Computed values

Crystal, Space group, System, Functional, Remark, Result, experiment
WMo3C4, P63/mmc, -, PBEsol, -, density of states within about 0.4 eV of the Fermi level 0.332 states/eV per atom, -
SrMgB8, Pmn21, -, r2SCAN, -, density of states within about 0.4 eV of the Fermi level 0.023 states/eV per atom, -
NbVN2, P-6, "+3% biaxial strain in the (0001) plane, other dimensions held", revPBE, -, density of states within about 0.4 eV of the Fermi level 0.207 states/eV per atom, -
W3VSe6Te2, Pmm2, -, PBE+D3(BJ), doubtful, density of states within about 0.4 eV of the Fermi level 0.310 states/eV per atom, -
NbAl5, R-3c, cell parameters taken from VAl5, PBE, "doubtful: the average over energy may be far from the value at the Fermi level itself, and can even change the other way", density of states within about 0.4 eV of the Fermi level 0.284 states/eV per atom, -
TaNbMo2S8, Imm2, -, GFN1-xTB (tight binding), -, density of states within about 0.4 eV of the Fermi level 0.419 states/eV per atom, -
TiTaNbRu3, Pmm2, -, r2SCAN, -, density of states within about 0.4 eV of the Fermi level 0.735 states/eV per atom, -
HfFe6Ge6, P6/mmm, FM ordering, PBE, -, density of states within about 0.4 eV of the Fermi level 0.902 states/eV per atom; spin polarisation near the Fermi level -37.83 %; largest spin moment on one atom 1.384 μB, "HfFe6Ge6 (P6/mmm): ordered moment 1.9 μB (for Fe, powder neutron diffraction at low temperature)"
TiNbVN3, C2/m, -, PBEsol, -, density of states within about 0.4 eV of the Fermi level 0.539 states/eV per atom, -
GeSi5C5Sn, Cm, -, PBEsol, doubtful, density of states within about 0.4 eV of the Fermi level 0.091 states/eV per atom, -
ReSSe, P3m1, cell parameters taken from WSSe, PBEsol, -, density of states within about 0.4 eV of the Fermi level 0.771 states/eV per atom; spin polarisation near the Fermi level 3.27 %; largest spin moment on one atom 0.275 μB, -
Ge2BiSb3Te8, R3m, "+1% (0001) biaxial strain, out-of-plane dimension fixed", LDA, -, density of states within about 0.4 eV of the Fermi level 0.401 states/eV per atom, -
Co3NiSi8, C2/m, biaxially strained by +3% in the (100) plane, PBEsol, -, "density of states within about 0.4 eV of the Fermi level 0.291 states/eV per atom; energy relative to the unstrained cell 25.12 meV/atom; mean in-plane stress, positive in tension 10.21 GPa", -
TaMoCN, P3m1, -, PBEsol, -, density of states within about 0.4 eV of the Fermi level 0.305 states/eV per atom, -
BiSb5Se6, P3m1, cell parameters taken from BiSb5Te6, LDA, doubtful, density of states within about 0.4 eV of the Fermi level 0.151 states/eV per atom, -
Mo3ReS4Se4, Pm, biaxially strained by -1.2% in the (001) plane, r2SCAN+D3(BJ), -, "density of states within about 0.4 eV of the Fermi level 0.220 states/eV per atom; energy relative to the unstrained cell 3.672 meV/atom; mean in-plane stress, positive in tension -2.585 GPa", -